CuHf3Rh2 (P4/mmm), at the lattice parameters of Hf3Co2Cu | r2SCAN meta-GGA | density of states within about 0.2 eV of the Fermi energy: 0.737 states/eV per atom
LiCa4P3N6 (Im-3m) | r2SCAN meta-GGA | atomic volume: 14.7 Å³/atom
Re2GaC (R3m) | HISS | calculated bandgap energy: 0.00 eV
CuGaMg2Sr (I4mm) | GGA-PBEsol | frequency of the lowest Γ-point optical mode (negative values denote imaginary frequencies): 99.42 cm^-1
ferroelectric LiTaO3 (R3c), +1.6% biaxial strain in the (10-10) plane | SCAN0 | calculated bandgap energy: 6.29 eV [observed: unstrained LiTaO3 (near-stoichiometric ferroelectric LiTaO3, R3c): optical gap 4.7 eV (UV-visible-NIR absorption)]
BaBr2Cl2Sr (P4mm) | r2SCAN meta-GGA | ρ: 3.776 g cm⁻³ | mean nearest-neighbour distance: 3.147 angstrom | mean bond length at the Sr site for 8-fold coordination: 3.152 angstrom | mean bond length at the Ba site for 8-fold coordination: 3.236 angstrom
Ni3Rh2 (I4/mmm) | r2SCAN meta-GGA | atomic volume: 12.1 Å³/atom
C2CdNiO6 (R-3) | TASK (remark: doubtful) | hole effective mass m_h* harmonically averaged over directions: 5.829 m0
HfZrO4 (C2/m), on the lattice of HfTiO4 | HSE06 hybrid DFT | calculated lowest direct bandgap: 6.180 eV
CdZr2 (I4/mmm) | HSEsol | calculated bandgap energy: 0.00 eV
Rb2KPdCl5F (Cm) | PET-MAD-S 1.6 (machine-learned potential) | enthalpy of formation: -1.75 eV/atom
CaO3Sn (Cmcm) | HSE06 hybrid DFT | calculated bandgap energy: 4.33 eV [observed: CaO3Sn (orthorhombic perovskite, Pnma): band gap 4.4 eV]
Ba2Zn (I4/mmm) | TPSS | enthalpy of formation: -0.11 eV/atom
AuBiPt6 (Fm-3m) | SCAN | atomic volume: 16.2 Å³/atom
Cu5SbTe2 (I4/mmm) | HSE06 hybrid DFT (remark: doubtful: it includes the strain energy of another functional's geometry) | enthalpy of formation: -0.08 eV/atom
AlBNSb (Pmm2) | PET-MAD-S 1.6 (machine-learned potential) | frequency of the lowest Γ-point optical mode (negative values denote imaginary frequencies): 120.0 cm^-1